Computed values

According to MACE-MPA-0 (machine-learned potential), Li2Pt [P63/mmc] has a V/N of 13.7 Å³ per atom. When Li2Pt (P6/mmm) is measured, the volume is 13.52 Å³/atom (diffraction). At the PET-OMAD-S+D3(BJ) (machine-learned potential) level, Sc3Ga2N5 [#12] shows a V/N of 10.3 Å³ per atom. At the DFT (PBE) level, Ca2SSe [#187] shows a V/N of 30.4 Å³ per atom. At the EAM (force field) level, CoAu [#166] shows a V/N of 14.2 Å³ per atom. According to PET-OMat-S (machine-learned potential), Ca3Cu2O4Cl2 [#139] (+1.2% uniaxial strain parallel to [001]) has a V/N of 15.0 Å³ per atom. According to SevenNet-l3i5 (machine-learned potential), PtNiGe [P63/mmc] has a V/N of 13.6 Å³ per atom. According to DFT (PBEsol), SrTl [#221] has a V/N of 32.6 Å³ per atom. In experiments on it, the volume is 32.58 Å³/atom (diffraction). According to DFT (PBE), CdZnSe2 [#156] has a V/N of 26.6 Å³ per atom.